Calculated properties

## Al₂C₂CrZr₃ (P3m1, trigonal), neutral Al_Zr (site 1 of 3), cell size N_atoms = 32
HSE06 results
density of states within about 0.4 eV of the Fermi energy: 0.268 states/eV per atom
spin polarisation of the electronic states near the Fermi level: -4.86 %
M_tot per cell: 8.785 Bohr magnetons
maximum atom-resolved spin moment: 2.533 Bohr magnetons

## Bi₂Mg₆Rh (101̄0) surface (P6̄2m, hexagonal), 14.0 Å slab
PBEsol results
surface formation energy: 0.50 J/m²

## MgZr4Cu (P4/mmm)
r2SCAN+D3(BJ)+SOC results
density of states within about 0.2 eV of the Fermi energy: 0.714 states/eV per atom

## CsNO₃Os (Pnma, orthorhombic)
r²SCAN results
lattice parameter a: 8.431 Å
unit cell dimension b: 7.275 Å
cell parameter along the c axis: 8.077 Å
lab value: a = 8.409, b = 7.242, c = 8.089 Å (diffraction, on the paper's own axes)

## HfN₂Sc (P6₃/mmc, hexagonal), neutral Bᵢ, cell size N_atoms = 32
r2SCAN+SOC results
density of states within about 0.4 eV of the Fermi energy: 0.223 states/eV per atom

## SrPt4P6 (C2/c)
PBEsol results
average electron effective mass: 0.29 m_e

## AgLaZn₂ (001) surface (Pnma, orthorhombic), 10.2 Å slab
HSE06 results
work function: 2.64 eV

## tetragonal NbO₄Y (I4₁/a, tetragonal), Ir_Nb, 1/8 substitution
GW (G0W0 from PBEsol) results
calculated widest DOS gap near the Fermi level EF: 2.628 eV
calculated energy separation between the highest filled and lowest empty states: 2.628 eV
lab value: undoped NbO4Y (C2/c): optical gap = 4.3 eV (luminescence excitation spectrum)

## Cl₂O₂W (Cc, monoclinic)
r2SCAN+rVV10 results
lattice parameter a: 14.49 Å
unit cell dimension b: 3.868 Å
cell parameter along the c axis: 7.620 Å
calculated density: 4.620 g/cm3
avg. NN distance rNN: 1.973 Å
interaxial angle β in the conventional cell: 105.2 deg
lab value: Cl2O2W (orthorhombic): density = 4.67 g/cm³ (298 K)

## Ac2SeTeH2 (P-3m1)
HSE06 results
calculated band gap: 2.91 eV

## ordered Hf₀.₅Zr₁.₅S₃ (010) surface (C2/m, monoclinic), 21.3 Å slab
SG4 results
density of states within about 0.2 eV of the Fermi energy: 0.360 states/eV per atom

## SSeW (P6̄m2, hexagonal), I_S, 1/8 substitution
r2SCAN+D3(BJ) results
lattice parameter a: 3.254 Å
cell parameter along the c axis: 13.01 Å
⟨dNN⟩ (dopant site, 3-fold coordination): 2.813 Å
volume change per atom: 3.520 %

## Ni2Cu4Al9 (P-3m1), neutral Cu vacancy (next to 8 Al and 3 Cu), 45-atom cell, from the pure elements
OFR2 results
remark: doubtful: it includes the strain energy of another functional's geometry
ΔEf: 0.71 eV

## Cd5Zn2STe6 (P1), neutral S interstitial, 28-atom cell
r²SCAN results
maximum host-atom displacement: 0.958 Å

## Ir₈Mo (100) surface (I4/mmm, tetragonal), 16.3 Å slab
r2SCAN+SOC results
remark: doubtful: it includes the strain energy of another functional's geometry
surface formation energy: 3.20 J/m²

## Ag₂In₃La₃Rh (101̄0) surface (P6̄2m, hexagonal), 6.5 Å slab
r2SCAN+SOC results
remark: doubtful: it includes the strain energy of another functional's geometry
surface formation energy: 0.89 J/m²

## PdSn (101̄0) surface (P6₃/mmc, hexagonal), 7.1 Å slab
PBEsol results
density of states within about 0.2 eV of the Fermi energy: 0.463 states/eV per atom

## MgNiSi (110) surface (Pnma, orthorhombic), 10.1 Å slab
HSE06 results
remark: doubtful: it includes the strain energy of another functional's geometry
surface formation energy: 1.71 J/m²

## Y5Rh2Ag (Fmmm), Cu substituting for Ag, 1 in 4
r²SCAN results
density of states within about 0.4 eV of the Fermi energy: 0.845 states/eV per atom

## SeTe₂Y₃ (110) surface (I4/mmm, tetragonal), 11.8 Å slab
PBEsol results
density of states within about 0.2 eV of the Fermi energy: 0.577 states/eV per atom

## wolframite-type NbO₄Sc, vanadium dopant on a Nb site, 1/8 substitution
HSE06 results
calculated widest DOS gap near the Fermi level EF: 4.161 eV
calculated energy separation between the highest filled and lowest empty states: 4.161 eV
lab value: undoped NbO4Sc (monoclinic wolframite-type, P2/c): band gap = 4.8 eV (powder, UV-vis diffuse reflectance)

## Pd₆YZn₅ (010) surface (Cmmm, orthorhombic), 12.3 Å slab
SOGGA results
work function: 4.41 eV

## As₅Ga₄In₂P (Cm, monoclinic), neutral Vac_In (next to 2 As and 2 P), cell size N_atoms = 36
mTASK results
calculated widest DOS gap near the Fermi level EF: 1.316 eV
calculated energy separation between the highest filled and lowest empty states: 0.000 eV

## Cu₁₁NiPt₄ (Fmmm, orthorhombic), neutral Vac_Cu (site 3 of 5), 32-atom supercell, referenced to the pure elements
HSE06 results
remark: doubtful: it includes the strain energy of another functional's geometry
ΔEf: 1.27 eV

## CaGe3, (101) film, about 13 Å thick, with Sn for the outermost Ge
HSE06 results
calculated band gap: 0.00 eV

## KPdH (Cmcm), (100) surface, 5.4 Å film
PBEsol results
IP: 2.73 eV

## MgTi2Ga2 (P4/mbm)
HSE06 results
calculated band gap: 0.00 eV

## Ga₂RhSr₆ (P31m, trigonal), neutral Vac_Sr (11-fold site), 27-atom supercell, referenced to the pure elements
optB88-vdW results
remark: doubtful: it includes the strain energy of another functional's geometry
ΔEf: 1.31 eV

## Mo3SnS6Se2 (P3m1), As substituting for S (site 2 of 6), 1 in 18
r2SCAN+rVV10 results
lattice parameter a: 3.325 Å
cell parameter along the c axis: 24.63 Å
⟨dNN⟩ (dopant site, 3-fold coordination): 2.551 Å
volume change per atom: -0.527 %

## Ga₃MgPt₃ (R3̄, rhombohedral)
r²SCAN results
density of states within about 0.4 eV of the Fermi energy: 0.242 states/eV per atom

## Au₄MgSc₂Sr (R3̄m, rhombohedral), W_Sc, 1/8 substitution
r²SCAN results
substitution energy E_sub: 3.96 eV

## S₃SnSr (R3̄, rhombohedral)
r²SCAN results
lattice parameter a: 6.809 Å
cell parameter along the c axis: 19.43 Å
calculated density: 3.863 g/cm3
avg. NN distance rNN: 2.636 Å
separation of the closest pair of atoms: 2.568 Å